Within PBE, hexagonal Pd₆GeSi₂ in No. 174 (under 3 GPa pressure) is found to have a volume of 14.6 A^3/atom.
rhombohedral ScLaBiAlO₆ in No. 146 was studied in SevenNet-l3i5 (machine-learned potential), where its volume equals 12.5 A^3/atom.
NaCa2Ta3O10 in P4/mmm was studied in PBE, where its volume equals 14.5 A^3/atom.
tetragonal Pb₂SSe in No. 123 was studied in optB88-vdW, where its volume equals 29.4 A^3/atom.
tetragonal CdSnO₂ in No. 99 was studied in rev-vdW-DF2, where its volume equals 17.4 A^3/atom.
tetragonal SnSF₂ in No. 123 was studied in PBEsol, where its volume equals 21.1 A^3/atom.
Within Stillinger-Weber (force field), Zn2SeS in P3m1 (-1% uniaxial strain along [11-20]) is found to have a volume of 21.2 A^3/atom.
B2 RuAl in Pm-3m was studied in LDA, where its volume equals 12.9 A^3/atom. When it is measured, the volume is 13.39 Å³/atom (diffraction).
Within PBEsol, Mo₂GaC MAX phase (-3.6% (11-20) biaxial strain) is found to have a volume of 12.6 A^3/atom.
cubic TiO₂ (titania) in No. 227 was studied in rigid-ion Morse (force field), where its volume equals 23.3 A^3/atom. Experiment gives TiO2 (P42/mnm) a volume of 10.38 Å³/atom (diffraction).
trigonal Mo₂STe₃ in No. 164 was studied in rev-vdW-DF2, where its volume equals 23.3 A^3/atom.
Ba3Cd2Sb4 in C2/m (+2% uniaxial strain along [010]) was studied in PBE, where its volume equals 36.3 A^3/atom. Measurements on unstrained Ba3Cd2Sb4 (C2/m) find a volume of 34.31 Å³/atom (120 K, diffraction).